First-principles data

Task: estimate the DFT (PBE) result for a sheet of Bi2Sb2SeSTe4 (remark: doubtful).
Answer: electron affinity 3.19 eV

Task: estimate the DFT (PBEsol) result for the (001) surface of elemental tantalum (Ta) [Im-3m, no. 229] (thickness t = 21.3 Å).
Answer: surface energy 2.73 J m-2
Experimentally, Ta (Im-3m) has a mean surface energy of 2.5 J/m² (solid at melting point).

Q: What does MACE-MPA-0+D3(BJ) (machine-learned potential) give for antimonselite (antimony(III) selenide)?
A: The cell volume per atom is 27.4 Å³/atom.
Experiment gives it a volume of 27.09 Å³/atom (diffraction).

Task: estimate the DFT (PBEsol) result for the (0001) surface of Bi2O3 [R-3c] (9.2 Å film).
Answer: mean NN distance 2.198 Å, distance between the top and bottom atomic planes of the slab 8.431 Å and minimum distance between any two atoms 2.097 Å

Task: estimate the DFT (PBEsol) result for the (010) surface of Cs2O6BrCl [Cm, no. 8] (thickness t = 12.8 Å).
Answer: VBM depth below vacuum 6.50 eV

Q: What does WC give for a neutral vacant tellurium site in Y2TeSe [R-3m, no. 166] (28 atoms/cell)?
A: The near-Fermi-level density of states (DOS, window half-width ≈ 0.4 eV) is 0.476 states/eV per atom.

Task: estimate the LAK result for a neutral beryllium antisite on the silicon site in chalcopyrite beryllium silicon nitride (32-atom cell, μ_i = μ_i(pure element)) (remark: doubtful: it includes the strain energy of another functional's geometry).
Answer: ΔE_f 5.34 eV

Q: What does r2SCAN meta-GGA give for the (001) surface of NiSi [Pmmn] (9.4 Å film)?
A: The near-Fermi-level density of states (DOS, window half-width ≈ 0.2 eV) is 0.415 states/eV per atom.

Q: What does r2SCAN+rVV10 give for tungsten-site tantalum in WNbSe2Te2 [P-6m2, no. 187] (1 out of 4) (remark: doubtful)?
A: The near-Fermi-level density of states (DOS, window half-width ≈ 0.4 eV) is 0.497 states/eV per atom.

Q: What does DFT (PBE) give for a neutral manganese antisite on the zinc site in Mn2ZnSe4 [I41/amd, no. 141] (28 atoms/cell)?
A: The near-Fermi-level density of states (DOS, window half-width ≈ 0.4 eV) is 0.479 states/eV per atom, the spin polarisation in the vicinity of the Fermi level is 52.26 %, the net spin magnetic moment per cell is 36.58 Bohr magnetons and the maximum local spin moment is 4.092 Bohr magnetons.

Q: What does DFT (PBE) give for thallium gallium ditelluride (TlGaTe2) [I4/mcm, no. 140]?
A: The isotropic shear modulus μ (Hill approximation) is 11.64 GPa, the Hill Young's modulus E_H is 29.53 GPa, the elastic constant C11 is 31.04 GPa, the elastic constant C12 is 15.34 GPa, the elastic constant C13 is 11.31 GPa and the elastic constant C33 is 57.52 GPa.

Q: What does DFT (PBEsol) give for the (11-20) surface of GaAl2P3 [P3m1] (7.7 Å film)?
A: The surface energy is 0.94 J m-2.

Q: What does Stillinger-Weber (force field) give for ZnHgCdS3 [Imm2, no. 44]?
A: The lowest zone-centre optic mode frequency (negative when imaginary) is 66.54 1/cm.

Task: estimate the DFT-LDA result for the (100) surface of InScO3 [C2/m, no. 12] (thickness t = 17.3 Å).
Answer: VBM depth below vacuum 7.10 eV

Task: estimate the vdW-DF-cx result for the (11-20) surface of wurtzite indium mononitride (thickness t = 7.1 Å).
Answer: electron affinity 4.71 eV
Experiment gives InN (P63mc) an electron affinity of 5.8 eV (approximate value).

Q: What does GFN1-xTB (tight binding) give for zinc blende SiGe?
A: The cell volume per atom is 23.1 Å³/atom.

Q: What does DFT-LDA give for hcp elemental sodium?
A: The near-Fermi-level density of states (DOS, window half-width ≈ 0.4 eV) is 0.450 states/eV per atom, the free-carrier plasma energy averaged over all directions is 6.205 eV, the Drude plasma frequency for light polarized in the basal plane is 6.181 eV, the free-carrier plasma energy in the c direction is 6.251 eV, the direction-averaged resistivity scaling figure of merit (ρ_0λ) is 13.91 10⁻¹⁶ Ω m² and the (ρλ)_ab is 13.94 10⁻¹⁶ Ω m².
When Na (Im-3m) is measured, the plasma energy is 5.91 eV (from optical plasma edge, core polarisation neglected).

Task: estimate the HSE06@PBE result for the (100) surface of BiSbSe3 [Pnma, no. 62] (thickness t = 11.6 Å).
Answer: calculated E_g (direct) 1.494 eV

Task: estimate the DFT (PBEsol) result for the (10-10) surface of Ti2CO [R-3m, no. 166] (thickness t = 5.2 Å).
Answer: surface energy 3.15 J m-2

Q: What does optB88-vdW give for the (100) surface of AgCu2Al3 [C2] (9.1 Å film)?
A: The vacuum work function is 4.38 eV.

Task: estimate the r2SCAN meta-GGA result for the (001) surface of InCl [Cmcm] (20.3 Å film).
Answer: VBM depth below vacuum 4.99 eV

Task: estimate the r2SCAN meta-GGA result for a neutral vacant phosphorus site in Al2InN2P [P3m1, no. 156] (24 atoms/cell).
Answer: average outward movement of the atoms coordinating the defect site -0.113 Å and max. displacement of host atoms 0.200 Å

Task: estimate the r2SCAN meta-GGA result for aluminum-site tin (site 1 of 5) in Al5GaSb6 [P3m1, no. 156] (1 out of 15).
Answer: calculated max. energy gap near E_F 0.764 eV and calculated HOMO-LUMO gap 0.000 eV

Task: estimate the r2SCAN meta-GGA result for a neutral indium antisite on the arsenic site (site 5 of 6) in AlIn5As6 [P1, no. 1] (24 atoms/cell).
Answer: average outward movement of the atoms coordinating the defect site 0.119 Å and max. displacement of host atoms 0.245 Å